First-principles data

Q: What does PBE0@PBE give for a freestanding sheet of Mo3S4Se2 (remark: doubtful)?
A: The electron affinity is 3.03 eV.

Task: estimate the GGA-PBEsol result for FeCo2Sn3 (Cmmm) (+1% uniaxial strain along [100]).
Answer: net magnetic moment 0.27 μB per atom

Q: What does PET-OMat-S (machine-learned potential) give for the titanium cobalt platinum silicide TiCoPt3Si10 (R3m, #160)?
A: The volume is 15.7 Å³ per atom.

Q: What does GGA-PBEsol give for ZrSi2N4 (R3m, #160) (at the lattice parameters of GeSi2N4)?
A: The lowest optical phonon at the zone centre (negative if imaginary) is 121.7 cm⁻¹ and the mean electronic relative permittivity is 7.472.

Q: What does r²SCAN give for NaFe3Ir4O12 (Immm)?
A: The net magnetic moment is 0.38 μB per atom.

Q: What does MACE-MPA-0 (machine-learned potential) give for Si2Bi2O (I4/mmm)?
A: The lowest optical phonon at the zone centre (negative if imaginary) is 18.32 cm⁻¹.

Task: estimate the LDA (VWN) result for VSSe (P-6m2, #187) ((0001) biaxial strain, ε = +1%).
Answer: density of states within about 0.2 eV of the Fermi level 0.931 states/eV per atom, spin polarisation near the Fermi level -11.15 % and largest spin moment on one atom 0.331 μB

Q: What does rev-vdW-DF2 give for MoZrSe4 (P-6m2) (-1% biaxial strain in the (0001) plane)?
A: The lowest optical phonon at the zone centre (negative if imaginary) is 20.19 cm⁻¹.

Task: estimate the SevenNet-l3i5 (machine-learned potential) result for Co2Ni3Si10 (Immm).
Answer: lowest optical phonon at the zone centre (negative if imaginary) 71.63 cm⁻¹

Task: estimate the PET-OMat-S (machine-learned potential) result for ZrNi2 intermetallic (Fd-3m, #227) (under 1.5 GPa).
Answer: volume 13.8 Å³ per atom
In experiments on ZrNi2 (Fd-3m) at ambient pressure, the volume is 13.78 Å³/atom (diffraction).

Task: estimate the GGA-PBEsol result for the scandium ruthenium iridium phosphide Sc3RuIr2P3 (Amm2, #38) ((010) biaxial strain, ε = -2%).
Answer: volume 14.4 Å³ per atom

Q: What does GGA-PBEsol give for Ba2TiPbO6 (P4/mmm)?
A: The hole mass (harmonic mean over directions) is 1.180 m_e, the shear modulus (Hill average) is 87.60 GPa, the Young's modulus (Hill average) is 219.3 GPa, the elastic constant C11 is 268.4 GPa and the elastic constant C12 is 93.21 GPa.

Q: What does GGA-PBE give for Mg4ZrHfO8 (C2/m)?
A: The volume is 12.2 Å³ per atom.

Q: What does SevenNet-0 (machine-learned potential) give for zirconium silicate (F-43m, #216) (-1.5% biaxial strain parallel to (110), zero out-of-plane strain)?
A: The energy relative to the unstrained cell is 7.871 meV/atom and the mean in-plane stress, positive in tension is -3.586 GPa.

Task: estimate the r²SCAN result for tetragonal perovskite barium titanate ((110) biaxial strain, ε = +1.2%) (remark: doubtful).
Answer: mean electron effective mass 0.69 electron masses
Experimentally, unstrained BaTiO3 (P4mm) has an electron mass of 6.5 m_e.

Task: estimate the LDA (VWN) result for indium(I) iodide (Cmcm, #63).
Answer: theoretical band gap 1.23 eV